Simulation summary

PbGe4Se3Te2 in No. 160, -1.2% biaxial strain in the (0001) plane
functional: r²SCAN
lattice constant a: 4.058 Å
lattice constant c: 55.45 Å
density: 6.235 g/cm³
mean distance to the nearest neighbour: 2.751 Å
shortest distance from Ge to its first shell of neighbours: 2.663 Å
longest distance from Ge to its first shell of neighbours: 3.239 Å

cubic perovskite yttrium orthoaluminate in No. 221
functional: GGA-PBEsol
calculated smallest direct gap: 3.373 eV

ZrNbN2 in No. 187, -0.5% biaxial strain in the (0001) plane
functional: MACE-MPA-0 (machine-learned potential)
lowest optical phonon at the zone centre (negative if imaginary): 172.8 cm⁻¹

MgZnSiO4 in No. 24, +1.5% uniaxial strain along [010]
functional: GGA-PBEsol
longest distance from Si to its first shell of neighbours: 1.651 Å
mean transverse strain: -0.508 %

Zr2MoN3 in No. 164, +2% biaxial strain in the (0001) plane, other dimensions held
functional: GGA-PBEsol
mean distance to the nearest neighbour: 2.248 Å
shortest distance from Mo to its first shell of neighbours: 2.221 Å
longest distance from Mo to its first shell of neighbours: 2.221 Å

Fe3SSe2 in P-6m2
functional: WC
magnetic moment: 1.1 μB per atom

VSnS3Se in No. 156
functional: DFT-LDA
spin polarisation near the Fermi level: 66.46 %
largest spin moment on one atom: 1.034 μB

LiNbWO6 in No. 146
functional: GGA-PBE
remark: without LO-TO splitting
highest zone-center phonon: 941 cm⁻¹

GeSi5 in No. 51
functional: PET-MAD-S 1.6 (machine-learned potential)
volume: 21 Å³ per atom

Ga7AlP2As6 in No. 146
functional: GGA-PBE
remark: doubtful: it includes the strain energy of another functional's geometry
formation energy: -0.2 eV per atom

YScAlN3 in No. 44, +1.2% uniaxial strain along [001]
functional: r²SCAN
lattice constant a: 3.149 Å
lattice constant b: 4.639 Å
lattice constant c: 9.614 Å
density: 4.797 g/cm³
mean distance to the nearest neighbour: 2.166 Å
shortest distance from Y to its first shell of neighbours: 2.318 Å

In3AlP4 in No. 215, -2.4% biaxial strain in the (001) plane
functional: r²SCAN
remark: without LO-TO splitting
highest zone-center phonon: 413 cm⁻¹

Mn2Al2PbSn in No. 99
functional: MS2
remark: doubtful: it includes the strain energy of another functional's geometry
formation energy: 0.0 eV per atom

WMo3N4 in No. 164
functional: r²SCAN
density of states within about 0.4 eV of the Fermi level: 0.366 states/eV per atom
energy relative to the P-6m2 order: -49.31 meV/atom

Hf2TiVN4 in P4mm
functional: PET-OMat-S (machine-learned potential)
shear modulus (Hill average): 133.5 GPa
Young's modulus (Hill average): 339.2 GPa
elastic constant C11: 447.7 GPa
elastic constant C12: 206.1 GPa
elastic constant C13: 113.1 GPa
elastic constant C33: 461.1 GPa

CuO (cupric oxide) in No. 131, +1.5% biaxial strain in the (001) plane
functional: GGA-PBE
density of states within about 0.2 eV of the Fermi level: 0.554 states/eV per atom
mean Fermi velocity: 2.987 10⁵ m/s
energy relative to the unstrained cell: 2.784 meV/atom
mean in-plane stress, positive in tension: 2.826 GPa

W2PdNi in Pmmm
functional: GGA-PBE
volume: 15 Å³ per atom

Hf3ZrO8 in Amm2, -1.6% uniaxial strain along [010]
functional: PET-OMAD-S (machine-learned potential)
volume: 11 Å³ per atom

InGa3Se3S in No. 156, +2% biaxial strain in the (0001) plane
functional: PBE+D3(BJ)
electron effective mass: 0.09 electron masses

Sn2S3Se in No. 156
functional: PBE+D3(BJ)
volume: 23 Å³ per atom

Ta3VO10 in No. 6, -1.5% biaxial strain in the (100) plane
functional: GGA-PBEsol
lattice constant a: 3.928 Å
lattice constant b: 3.727 Å
lattice constant c: 12.50 Å
density: 6.841 g/cm³
mean distance to the nearest neighbour: 1.823 Å
shortest distance from Ta to its first shell of neighbours: 1.821 Å

BaSe3 (barium triselenide) in No. 113, +0.75% biaxial strain in the (001) plane
functional: r²SCAN
calculated smallest direct gap: 1.383 eV
observed: unstrained BaSe3 (P-421m): smallest direct gap = 1.7 eV (powder, optical absorption edge)

HgSeWO6 in No. 113
functional: PBE0@PBE
calculated smallest direct gap: 4.631 eV

MoPt in No. 187, at 8 GPa
functional: DFT-LDA
density of states within about 0.2 eV of the Fermi level: 0.719 states/eV per atom
mean Fermi velocity: 5.972 10⁵ m/s